Formula  Space group  System  Method  Calculated VBM–CBM gap [eV]  lab value
B20 NiSi(001) slab  -  film 13.4 angstroms in thickness  PBEsol  0.00  bulk NiSi (Pnma): band gap = 0 eV (a metal, no gap)
MgCdZn<sub>6</sub>O<sub>8</sub>  Cm, no. 8  -  LDA  0.71  -
Bi<sub>4</sub>Sb<sub>4</sub>S<sub>6</sub>Te<sub>3</sub>Se<sub>3</sub>  Pm, no. 6  -  PBE+D3  0.29  -
Al<sub>2</sub>GaP<sub>2</sub>As  Imm2, no. 44  -  PBE0@PBE  2.78  -
CdZnAl<sub>3</sub>GaO<sub>8</sub>  R3m, no. 160  -  LAK  3.75  -
Ga<sub>3</sub>PAs<sub>2</sub>(100) slab  I-4m2, no. 119  film 7.9 angstroms in thickness  HSE06@PBE  1.67  -
Cs2SiF6  Fm-3m  -  HSE06@PBE  9.38  -
CsSrCl<sub>3</sub>(110) slab  Cmcm, no. 63  film 4.1 angstroms in thickness  HSE06@PBE  5.46  -
ZrSnTe<sub>10</sub>  -  freestanding sheet  HSE06  0.00  -
PdPb<sub>2</sub>  I4/mcm, no. 140  -  LDA  0.00  band gap = 0 eV (C16, a metal, no gap)
InSb<sub>3</sub>Se<sub>4</sub>Te<sub>2</sub>  -  freestanding sheet  HSE06  0.99  -
Sn3GeS4Se4  -  sheet  PBE  0.62  -
Al<sub>6</sub>P<sub>3</sub>As<sub>2</sub>Sb(100) slab  C2, no. 5  film 12.0 angstroms in thickness  LAK  1.39  -
In<sub>2</sub>Al<sub>2</sub>BAs<sub>5</sub>(010) slab  Cm, no. 8  film 6.0 angstroms in thickness  HSE06@PBE  0.82  -
MgZn<sub>3</sub>S<sub>3</sub>Se  Amm2, no. 38  -  PW91  1.79  -
TaMo<sub>4</sub>(010) slab  Fmmm, no. 69  film 4.5 angstroms in thickness  LDA  0.00  -
Ga<sub>2</sub>AlAs<sub>2</sub>Sb  Cm, no. 8  -  HSE06  1.13  -
t-PtBi<sub>2</sub>(10-10) slab  -  film 17.3 angstroms in thickness  PBE  0.00  bulk PtBi2 (trigonal layered, P31m): band gap = 0 eV (metallic, no gap)
HfSiC<sub>2</sub>(11-20) slab  R3m, no. 160  film 8.2 angstroms in thickness  PBE0@PBE  2.13  -
WC-type WN(11-20) slab  -  film 7.1 angstroms in thickness  rev-vdW-DF2  0.00  -
SnSiGe2  I-42d  (110) surface, 8.3 Å film, hydrogen-capped  PBEsol  0.96  -
CdI2-type MgBr<sub>2</sub>  P-3m1, no. 164  -  HSE06  5.58  band gap = 8.2 eV
HfVSe<sub>4</sub>  C2/m, no. 12  freestanding sheet, 2 ML  rSCAN  0.00  -
ordered Cd<sub>0.5</sub>Hg<sub>0.5</sub>Te  P3m1, no. 156  -  SCAN  0.00  -
orthorhombic NaBF<sub>4</sub>  -  -  HSE06@PBE  10.58  -
ordered Ge<sub>1.5</sub>Si<sub>1.5</sub>N<sub>4</sub>  Imm2, no. 44  -  HSE06  3.34  -
Ag<sub>3</sub>Sn  -  (100) slab, around 7 Å in thickness  WC  0.00  -
ordered In<sub>0.75</sub>Ga<sub>0.25</sub>P  P-43m, no. 215  -  LDA  0.79  In0.75Ga0.25P (P63mc): band gap = 1.6 eV (nanostructure, 10 K, photoluminescence assigned to band-to-band emission)
Ti2MnBe  Fm-3m  -  PBEsol  0.00  -
OsO<sub>2</sub>(001) slab  P4<sub>2</sub>/mnm, no. 136  film 11.2 angstroms in thickness  PW91  0.00  -
rock-salt NbC(001) slab  -  film 6.7 angstroms in thickness  PBEsol  0.00  bulk NbC (Fm-3m): band gap = 0 eV (a metal, no gap)
ordered W<sub>0.5</sub>Mo<sub>0.5</sub>(001) slab  Pmmm, no. 47  film 15.6 angstroms in thickness  PW91  0.00  -